Simulation summary

crystal & space group & system & theory & remark & volume [Å³/atom] & lab value \\
\hline
Pt4Ag2InGa & P4/mmm & 2 + 2 superlattice & GGA-PBEsol & - & 15.8 & - \\
IrPtAl$_2$ & R$\bar{3}$m & (2+2) SL & r²SCAN & - & 14.0 & - \\
RbTlF$_2$ & Pmma & (4+4) SL & rev-vdW-DF2 & - & 22.8 & - \\
BaAu$_2$Ga$_2$ & P4/nmm & - & GGA-PBEsol & - & 22.1 & - \\
L12 VRh$_3$ & - & - & SevenNet-l3i5 (machine-learned potential) & - & 13.9 & volume 13.55 Å³/atom (diffraction) \\
Er2Ir3Ga & R-3m & - & MACE-MPA-0 (machine-learned potential) & - & 17.9 & - \\
BaSrLa2N2O2 & R3m & 1 + 1 superlattice & MACE-MPA-0+D3(BJ) (machine-learned potential) & - & 18.7 & - \\
Nb$_2$Cr$_3$Co & R$\bar{3}$m & - & MACE-MPA-0 (machine-learned potential) & - & 13.7 & - \\
SrCoPdGa & P2$_1$/m & (2+2) SL & r²SCAN & - & 21.4 & - \\
ordered Hf$_{0.5}$Zr$_{0.5}$In$_3$ & P4/nmm & (2+2) SL & r²SCAN & - & 22.2 & - \\
InSn & P-3m1 & 2 + 2 superlattice & HSE & - & 26.9 & - \\
Cs$_2$PdBiSb & C2/m & (2+2) SL & r²SCAN & doubtful: differences from other cells or methods may come from unequal k-meshes, smearings or other settings & 40.8 & - \\